## 6R-TaS2 (space group R3m)
r2SCAN+D3(BJ) results
volume: 19.2 Å³/atom
experimental value: TaS2 (Fmm2): volume 35.06 Å³/atom (diffraction)

## orthorhombic Zr$_4$RuRh$_3$ (space group Amm2)
PET-OMat-S (machine-learned potential) results
volume: 18.2 Å³/atom

## triclinic Hf$_4$Co$_2$NiPt (space group P$\bar{1}$), 2/2 SL
r²SCAN results
volume: 16.4 Å³/atom

## tetragonal ordered Ba$_{0.25}$Sr$_{0.75}$InAs$_{0.5}$P$_{0.5}$ (space group I4mm), 1/1 SL
PBEsol results
volume: 29.6 Å³/atom

## orthorhombic ordered ZnTe$_{0.25}$S$_{0.25}$Se$_{0.5}$ (space group P222$_1$), 2/2 SL
Stillinger-Weber (force field) results
volume: 23.5 Å³/atom

## Sc2Fe2CoAl (space group C2/m)
PBEsol results
volume: 14.2 Å³/atom

## Cs2NiRhS4 (space group P2/c), 2 + 2 superlattice
PBEsol results
volume: 21.2 Å³/atom

## triclinic ordered Sc$_{0.25}$Ga$_{0.25}$In$_{0.25}$Al$_{0.25}$N (space group P1), 2/2 SL
PBEsol results
volume: 12.7 Å³/atom

## monoclinic CoNiSi$_2$ (space group P2$_1$/m), 1/1 SL
PET-OMat-S (machine-learned potential) results
volume: 12.0 Å³/atom

## tetragonal Ta$_4$VWMn$_2$ (space group P4/mmm), 2/2 SL
r²SCAN results
volume: 15.3 Å³/atom

## Ba2CuAgSb2 (space group P-6m2), 1 + 1 superlattice
PBEsol results
volume: 29.3 Å³/atom

## orthorhombic Sr$_4$CdInSi$_2$ (space group Pmm2), 1/1 SL
PET-OMAD-S (machine-learned potential) results
volume: 30.6 Å³/atom

## orthorhombic ordered Mo$_{0.5}$W$_{0.5}$Ge$_2$ (space group Cmme), 2/2 SL
r2SCAN-L results
volume: 15.3 Å³/atom

## V2SiGeO4 (space group R-3m), 2 + 2 superlattice
PET-OMat-S (machine-learned potential) results
volume: 12.3 Å³/atom

## trigonal YLu (space group P$\bar{3}$m1), 4/4 SL
r²SCAN results
volume: 31.3 Å³/atom

## MoP (space group P63/mmc)
r²SCAN results
volume: 14.4 Å³/atom
experimental value: MoP (P-6m2): volume 14.35 Å³/atom (diffraction)